Calculated properties

When a neutral missing Nb atom in MoN₂Nb [P6̄m2] (relative to the pure elements, supercell of 36 atoms) is calculated with PBEsol (remark: doubtful: it includes the strain energy of another functional's geometry), the formation energy E_f is 0.88 eV.
We ran PBE on a neutral missing Ta atom (next to 2 Ge, 3 Si and 6 Ta) in Ge₃Si₃Ta₁₀ [Fmm2] (supercell size: 32 atoms) and found that its mean outward relaxation of the nearest neighbours around the defect is -0.050 Å and its maximum host-atom displacement Δr_max is 0.391 Å.
When Rh₂SnV [I4/mmm] is calculated with r²SCAN, the N(E) within ~0.2 eV of E_F is 0.757 states/eV per atom, the mean Fermi speed is 2.869 10⁵ m/s, the spin polarisation near the Fermi level is 57.44 % and the largest atomic spin magnetic moment is 1.537 μ_B.
When alpha-MoSi₂(1 1 0) (slab thickness = 13.5 Å) is calculated with vdW-DF-C09, the density of states at the Fermi level is 0.320 states/eV per atom.
When 3R-NbS2 [R3m] is calculated with rev-vdW-DF2, the N(E) within ~0.4 eV of E_F is 0.717 states/eV per atom.
When the (11-20) surface of rhombohedral Bi [R-3m] (9.2 Å film) is calculated with PBE (remark: doubtful), the N(E) within ~0.2 eV of E_F is 0.249 states/eV per atom.
We ran r²SCAN on Ru at the Fe position (next to 4 Fe, 2 Ni, 2 Pd and 4 Pt) in Fe₃NiPdPt [Amm2] (1 in every 18 substituted) (remark: doubtful: it includes the strain energy of another functional's geometry) and found that its energy of substitution is 0.65 eV.
When GePd₂Si [Pmc2₁] is calculated with PBEsol, the ΔE_f is -0.55 eV atom⁻¹.
We ran PBEsol on rock-salt HNa(0 0 1) (slab thickness = 12.0 Å) and found that its electron affinity (EA) is 0.87 eV.
We ran PET-OMat-S (machine-learned potential) on Cd7Ag [Fm-3m] and found that its VRH shear modulus G is 2.86 GPa, its aggregate Young's modulus Y (VRH) is 8.42 GPa, its stiffness matrix element C11 is 60.70 GPa, its stiffness matrix element C12 is 40.08 GPa, its stiffness matrix element C44 is 0.73 GPa and its maximum phonon frequency at Γ (simulation cell) is 123.4 1/cm.
We ran PBEsol on neutral interstitial C in CTa [P6₃mc] (36-atom supercell, Ta-rich conditions) and found that its formation energy E_f is 1.58 eV.
We ran SevenNet-l3i5 (machine-learned potential) on CN₂Ti₃ [P3̄m1] and found that its mean atomic volume is 9.8 Å^3/atom.
We ran PBE on Ag at the Ru position in LaRu₂Si₂ [I4/mmm] (1 in every 10 substituted) and found that its a is 4.222 Å, its lattice constant c is 10.12 Å, its mean distance between the dopant and its 4 nearest neighbours is 2.545 Å and its volume change per atom is 0.534 %.
When C₂NbSi(112̄0) [R3m] (slab thickness = 4.8 Å) is calculated with r²SCAN, the surface energy σ is 1.89 J/m^2.
When an isolated sheet of Ge₂S₄Se₃Sn₂Te is calculated with rev-vdW-DF2 (remark: doubtful: it includes the strain energy of another functional's geometry), the mixing energy relative to isostructural SnGeS₂Se₂ and SnGeS₂Te₂ sheets is 17.97 meV per atom.
We ran PBE on Ga₃InN₈Sc₄ [P2/m] (remark: doubtful: it includes the strain energy of another functional's geometry) and found that its ΔE_f is -1.03 eV atom⁻¹.
When Fe at the Cd position (site 2 of 2) in AgAlCd₂Te₄ [Amm2] (25% Fe substitution) is calculated with r²SCAN+rVV10, the net μ_spin per cell is 4 μ_B and the largest atomic spin magnetic moment is 3.390 μ_B.
When Au₂O₃(0 1 0) [Fdd2] (slab thickness = 9.6 Å) is calculated with PBEsol, the IP is 6.61 eV.
When Mo₃NbW₂(0 1 0) [Cmm2] (slab thickness = 6.8 Å) is calculated with PBE, the computed energy band gap is 0.00 eV.
We ran HSEsol on rock-salt INa and found that its computed energy band gap is 4.64 eV. Measurements on INa (Fm-3m) find a band gap of 5.8 eV.
We ran MACE-MPA-0 (machine-learned potential) on Ni at the Cu position (site 1 of 2) in CaCu₂Se₄Sn [I4̄] (1 in every 8 substituted) and found that its energy of substitution is 0.50 eV.
When Ba₂LiO₆Os [Fm3̄m] is calculated with PBEsol, the largest atomic spin magnetic moment is 0.000 μ_B.
We ran PET-MAD-S 1.6 (machine-learned potential) on N₂TiZr(1 1 0) [P4/mmm] (slab thickness = 4.5 Å) and found that its surface energy σ is 1.52 J/m^2.
When Hf₂NbO₈Ti [C2/m] is calculated with LDA, the a is 9.460 Å, the b is 6.167 Å and the lattice constant c is 4.731 Å.
We ran LDA on Cd at the Al position in AlSc [R3̄m] (+4.5% biaxial strain in the (111) plane, 1/16 doping) (remark: doubtful: it includes the strain energy of another functional's geometry) and found that its energy of substitution is 0.08 eV.
When the (0001) surface of Mn3Sn [P63/mmc] (4.3 Å film) is calculated with PBE, the spin polarisation near the Fermi level is -42.25 % and the largest atomic spin magnetic moment is 3.096 μ_B.
We ran PBEsol on ε-HfH2 [I4/mmm] and found that its mean atomic volume is 8.5 Å^3/atom. Experimentally, it has a volume of 8.77 Å³/atom (diffraction).
When a film with its surfaces parallel to the (001) planes of MgS (thickness of about 10 Å, with substitution of the outermost Mg by Sn) is calculated with r²SCAN, the IP is 4.51 eV.
We ran PBEsol on a neutral Sb vacancy (site 1 of 2) in Ga2AsSb [R3m] (32-atom cell) and found that its N(E) within ~0.4 eV of E_F is 0.135 states/eV per atom.
We ran PBE on a neutral O vacancy (next to 3 Mg and 3 Zn) in Mg2ZnO3 [P-3m1] (under +1.2% of biaxial strain in the (0001) plane ({111} on the underlying cubic axes), 24-atom cell, from the pure elements) and found that its formation energy E_f is 5.02 eV.
We ran HSE06@PBE on m-O₂Zr(0 1 0) (slab thickness = 7.9 Å) and found that its electron affinity (EA) is 1.35 eV. Experimentally, O2Zr (phase not stated) has an electron affinity of 2.5 eV.
We ran PBEsol on P substituting for Ge (site 5 of 6) in Ge3Si [P3m1] (1 in 24) and found that its energy of substitution is 0.19 eV.